DFT results

Compound, Space group, System, Theory, Remark, Result, observed
Al₂Ge₂O₇, C2/m, -, DFT-PBEsol, -, elastic Debye temperature 624.3 K, -
Cu2ZnSiO4, I-4, -, r2SCAN+D3(BJ), doubtful: it includes the strain energy of another functional's geometry, formation energy -1.63 eV per atom, -
BSiAsN4, R3, -, HSE06+BSE, -, binding energy of the lowest direct exciton 0.969 eV; energy of the lowest bright exciton 4.726 eV; refractive index at 589 nm with excitons 2.072, -
LaAgO3, Ama2, -, revPBE0, -, calculated smallest direct gap 3.574 eV; shear modulus (Hill average) 49.70 GPa; Young's modulus (Hill average) 129.1 GPa; Poisson's ratio (Hill average) 0.298; longitudinal speed of sound in a polycrystal 5.182 km/s; transverse speed of sound in a polycrystal 2.778 km/s, -
TiCuAl3, I4mm, -, mBEEF, -, volume 14.7 Å³ per atom, -
BaNiO₃ (barium nickelate), P6₃mc, -1.5% uniaxial deformation along [11-20], DFT (r2SCAN), doubtful; without LO-TO splitting, highest zone-center phonon 650 cm⁻¹, -
BaAgGe₃, Fmm2, -, MS2, -, density of states within about 0.4 eV of the Fermi level 0.292 states/eV per atom, -
Cu₂CdGeS₃Se, Cm, -, hybrid DFT (HSE06), -, volume 20.9 Å³ per atom, -
Hg₃PtSn₈, Pm-3m, lattice parameters set to Zn₃PtSn₈ values, DFT-PBEsol, without LO-TO splitting, highest zone-center phonon 163 cm⁻¹, -
Sr4SbPBr2, I-4m2, -, PET-OMAD-S (machine-learned potential), -, shear modulus (Hill average) 17.34 GPa; Young's modulus (Hill average) 42.68 GPa; highest zone-centre vibration of the computed cell 243.9 cm⁻¹; energy of mixing from Sr2SbBr and Sr2PBr in the I41/amd structure 13.31 meV/atom; Poisson's ratio (Hill average) 0.230; longitudinal speed of sound in a polycrystal 3.428 km/s, -
WAlSe₂S₂, Cmmm, -, DFT-PBEsol, -, density of states within about 0.4 eV of the Fermi level 0.555 states/eV per atom; highest zone-centre vibration of the computed cell 425.8 cm⁻¹, -
TaZnAl₂, I4/mmm, -, BEEF-vdW, -, "resistivity times mean free path, ρλ (in the basal plane) 14.99 10⁻¹⁶ Ω m²; resistivity times mean free path, ρλ (along c) 16.28 10⁻¹⁶ Ω m²", -
In2H2I3Br, Fmm2, -, DFT-PBEsol, -, formation energy -0.41 eV per atom, -
Cu₂HgSnS₄, I-42m, "-2.4% [100] uniaxial strain, lateral dimensions fixed", hybrid DFT (HSE06), -, calculated band gap 0.88 eV, "unstrained Cu2HgSnS4 (I-42m): band gap 0.9 eV (powder, diffuse reflectance)"
Ba2ScSbO6, Fm-3m, -, DFT-PBEsol, -, static dielectric constant 23.0, Ba2ScSbO6 (tetragonal): static permittivity 24.3 (at 1 MHz)
Rb₂H₄SeSI₂, Pmm2, -, PBEsol+SOC, -, hole mass (harmonic mean over directions) 1.057 m_e, -
MgAl₂SeS₂Te, P1, -, DFT-PBEsol, -, elastic Debye temperature 269.5 K, -
Ga₆N₅As, P31m, -, GFN1-xTB (tight binding), -, lowest optical phonon at the zone centre (negative if imaginary) 84.22 cm⁻¹, -
MgBiO₃, R-3, "+2% biaxial strain parallel to (10-10), zero out-of-plane strain", DFT (LDA), -, "energy relative to the unstrained cell 8.931 meV/atom; mean in-plane stress, positive in tension 5.097 GPa", -
RbInSe, Cmcm, +2% uniaxial deformation along [010], r2SCANh, -, calculated smallest direct gap 0.551 eV, -
Ba6SnGeO2, Fm-3m, -, AM05, -, bulk modulus 39 GPa, -
Nb₃VFe₄Sb₄, P-43m, -, DFT (r2SCAN), -, density 8.467 g/cm³; mean distance to the nearest neighbour 2.540 Å; lattice constant a 5.886 Å; mean distance from Nb to its 4 nearest neighbours 2.558 Å; mean distance from V to its 4 nearest neighbours 2.523 Å, -
CsNa₂I₃, P-3m1, -, PBEsol0, -, calculated band gap 5.12 eV, -
Ba₃HfZrSnO₉, P3m1, -, DFT (r2SCAN), doubtful, hole mass (harmonic mean over directions) 1.230 m_e, -